Au4InAs (F-43m) / MACE-MPA-0 (machine-learned potential) / formation energy: 0.11 eV per atom
hexagonal intermetallic CuBi (P6_3/mmc, no. 194), under uniaxial strain of +1.2% in the [1-100] direction / DFT-PBEsol (remark: without LO-TO splitting) / highest zone-center phonon frequency: 204 cm⁻¹
monoclinic Al2Ga2SiO8 (C2/m, no. 12) / DFT-PBEsol / formation energy: -2.60 eV per atom
orthorhombic intermetallic Mn2Fe2PtNi3 (Amm2, no. 38), under uniaxial strain of +0.5% in the [100] direction / DFT-PBEsol / density of states within about 0.2 eV of the Fermi level: 0.993 states/eV per atom / spin polarisation near the Fermi level: -21.50 % / largest spin moment on one atom: 3.106 μB / energy relative to the unstrained cell: 0.035 meV/atom / uniaxial stress, positive in tension: 1.005 GPa
trigonal tin platinum telluride SnPtTe4 (P-3m1, no. 164) / r2SCAN+rVV10 / density of states within about 0.2 eV of the Fermi level: 0.421 states/eV per atom
cubic Laves phase LaNi2, ε_biax = -0.5% in the (110) plane / DFT-PBE / density: 8.528 g/cm³ / mean distance to the nearest neighbour: 2.744 Å / shortest distance from La to its first shell of neighbours: 3.036 Å / longest distance from La to its first shell of neighbours: 3.192 Å / strain normal to the (110) plane: 0.563 %
zinc-blende InAs (F-43m), +2.25% biaxial strain in the (110) plane, other dimensions held / DFT-PBE / energy relative to the unstrained cell: 9.363 meV/atom / mean in-plane stress, positive in tension: 2.400 GPa
Ba3SnTi2O9 (P4/mmm), -0.5% biaxial strain in the (100) plane / DFT-PBE / volume: 13.4 Å³ per atom
tetragonal indium aluminum antimonide InAlSb2 (P-4m2, no. 115) / DFT-PBE (remark: doubtful: it includes the strain energy of another functional's geometry) / energy relative to the F-43m order: -7.292 meV/atom
orthorhombic hafnium niobium nitride HfNb2N3 (Immm, no. 71) / DFT-PBEsol / density of states within about 0.2 eV of the Fermi level: 0.311 states/eV per atom
orthorhombic sodium lanthanum manganese oxide NaLa4MnO8 (Cmmm, no. 65) / PBE+U / lattice constant a: 5.598 Å / lattice constant b: 12.75 Å / lattice constant c: 5.613 Å
hcp Rh, P = 4.5 GPa / DFT (r2SCAN) / change in volume: -1.532 %
hexagonal rubidium sodium selenide Rb5NaSe3 (P-62m, no. 189) / DFT-PBEsol / volume: 39.9 Å³ per atom
cubic intermetallic PbSn (Pm-3m, no. 221) / DFT-PBE / formation energy: 0.07 eV per atom
GaInO3 (R3c), +3% biaxial strain in the (0001) plane, other dimensions held / DFT-PBE / calculated band gap: 0.95 eV [experimental value: unstrained GaInO3 (β-Ga2O3 type, C2/m): band gap = 3.3 eV (approximate)]
HfZrTe2Se2, isolated sheet, both in-plane lattice constants changed by +1.6% / WC (remark: doubtful) / energy relative to the unstrained cell: 5.081 meV/atom
monoclinic Pb2GeSiO8 (C2/m, no. 12) / SevenNet-l3i5 (machine-learned potential) (remark: without LO-TO splitting) / highest zone-center phonon frequency: 689 cm⁻¹
β-GaSe, ε_biax = -2.4% in the (0001) plane / PBE+D3(BJ) / mean electron effective mass: 0.35 electron masses [experimental value: unstrained GaSe (hexagonal, P63/mmc): electron mass = 1.6 m_e (along c)]
cubic copper aluminum chromium sulfide CuAlCr4S8 (F-43m, no. 216), P = 12 GPa / DFT-PBEsol / net magnetic moment: 0.85 μB per atom
monoclinic copper indium aluminum oxide Cu4In3AlO8 (P2/m, no. 10) / SCAN / mean electron effective mass: 0.51 electron masses
tetragonal potassium yttrium zirconium oxide KYZr2O6 (P4/mmm, no. 123) / DFT-PBEsol / mean electron effective mass: 0.51 electron masses
monoclinic W3NbS4Te4 (Pm, no. 6) / r2SCAN+D3(BJ) / mean distance from the Nb site to its 2 nearest neighbours: 2.411 Å
Mg2Cu3O5 (Imm2) / SevenNet-0 (machine-learned potential) / volume: 11.0 Å³ per atom
trigonal intermetallic AgAuSn2 (P-3m1, no. 164), constrained to the AgCuSn2 lattice / DFT-PBE / resistivity times mean free path, ρλ (in the basal plane): 9.361 10⁻¹⁶ Ω m² / resistivity times mean free path, ρλ (along c): 12.46 10⁻¹⁶ Ω m²
monoclinic Ti3MoSi2C6 (C2, no. 5), ε_biax = -1% in the (001) plane / DFT-PBEsol / volume: 11.9 Å³ per atom
Cd4SSe2Te (Pmm2), +2% uniaxial strain along [010] / Stillinger-Weber (force field) / volume: 28.7 Å³ per atom
MnFePtPd (Cmmm) / DFT-PBEsol / volume: 13.8 Å³ per atom
trigonal MoSSe (P-3m1, no. 164) / SCAN (remark: doubtful: it includes the strain energy of another functional's geometry) / formation energy: -0.80 eV per atom
aluminum nitride AlN, under uniaxial strain of -1% in the [0001] direction / MEAM (force field) / volume: 10.4 Å³ per atom [experimental value: unstrained AlN (P63mc): volume = 10.43 Å³/atom (diffraction)]
InGaSb2 (P3m1) / DFT-PBE / lattice constant a: 4.531 Å / lattice constant c: 7.479 Å / density: 5.345 g/cm³ / mean distance to the nearest neighbour: 2.744 Å / shortest distance from Ga to another atom: 2.703 Å
trigonal HfNb2CN2 (P3m1, no. 156), ε_biax = -1.5% in the (0001) plane / SevenNet-0 (machine-learned potential) / energy relative to the unstrained cell: 5.236 meV/atom / mean in-plane stress, positive in tension: -4.869 GPa
Ag (Fm-3m) / DFT (r2SCAN) / volume: 17.4 Å³ per atom [experimental value: volume = 17.06 Å³/atom (diffraction)]